ZrMo8O26 [P-1] by r2SCAN -> cell volume per atom 14.5 Å3/atom
TlI-type silver(I) chloride by r2SCAN -> cell volume per atom 20.4 Å3/atom [expt.: AgCl (Fm-3m): volume = 21.33 Å³/atom (diffraction)]
Mn3CoPd2 [P-3m1] by r2SCAN -> cell volume per atom 14.0 Å3/atom
tetragonal Ni3As [I4/mmm] by PBEsol -> cell volume per atom 11.1 Å3/atom